Simulation summary

When substitutional Pb on the Ga site in ScIn2GaO6 [R3, #146] (1 in 4) is calculated with DFT-PBEsol, the largest spin moment on one atom is 0.183 μB. We ran rev-vdW-DF2 on CrOCl [Pmmn, #59] and found that its largest spin moment on one atom is 2.832 μB. We ran DFT (r2SCAN) on a neutral Ge vacancy in spinel Mg2GeO4 (28-atom cell) (remark: doubtful: the cell, or its vacuum, may be too small for this result) and found that its largest spin moment on one atom is 0.766 μB. We ran PBE+D3 on a neutral In vacancy (site 1 of 3) in In3AlPAs3 [P3m1, #156] (32-atom cell) and found that its largest spin moment on one atom is 0.251 μB. When a neutral Mg vacancy in rutile MgF2 [P42/mnm, #136] (24-atom cell) is calculated with DFT-PBE (remark: doubtful: the cell, or its vacuum, may be too small for this result), the largest spin moment on one atom is 0.388 μB. When FeSbO4 [I41md, #109] is calculated with DFT-PBE, the largest spin moment on one atom is 2.670 μB, the density of states within about 0.4 eV of the Fermi level is 0.265 states/eV per atom and the spin polarisation near the Fermi level is -58.34 %. When Pb2FeTaO6 (alloy, R3m) is measured, the ordered moment is 3.08 μB (for Fe, 10 K, neutron powder diffraction). We ran DFT (r2SCAN) on Pb2FeTaO6 [Fm-3m] (remark: not the ground state) and found that its largest spin moment on one atom is 4.146 μB. In the lab, NiO (R-3m) shows an ordered moment of 2 μB (rhombohedral, for Ni, neutron diffraction). When NiO [R-3m, #166] is calculated with DFT-PBEsol, the largest spin moment on one atom is 1.261 μB. We ran rSCAN on TiHfZrNbO8 [Pmmm, #47] and found that its largest spin moment on one atom is 0.424 μB. When a (1 0 0)-oriented surface of GdPd2P2 [I4/mmm, #139] (8.2 Å film) is calculated with PBE+U, the largest spin moment on one atom is 6.968 μB. We ran DFT (r2SCAN) on a neutral K vacancy in KMgP [P4/nmm] (24-atom cell) and found that its largest spin moment on one atom is 0.106 μB. We ran TPSS on a neutral Al vacancy in ScAlN2 [P4/mmm, #123] (32-atom cell) and found that its largest spin moment on one atom is 0.068 μB. We ran PW91 on GdYAl2O6 [R32, #155] and found that its largest spin moment on one atom is 6.919 μB. As measured, CuMnO2 (C2/m) has an ordered moment of 3.03 μB (for Mn, 4 K, neutron powder diffraction). We ran hybrid DFT (HSE06) on monoclinic CuMnO2 (remark: not the ground state) and found that its largest spin moment on one atom is 3.347 μB. We ran DFT (LDA) on a two-dimensional (2D) nanosheet of scacchite (MnCl2) [R-3m, #166] (2 layers) (remark: not the ground state) and found that its largest spin moment on one atom is 4.325 μB. When a neutral Sn vacancy in Sn3Ge3N8 [R-3m] (28-atom cell) is calculated with DFT-PBEsol, the largest spin moment on one atom is 0.227 μB.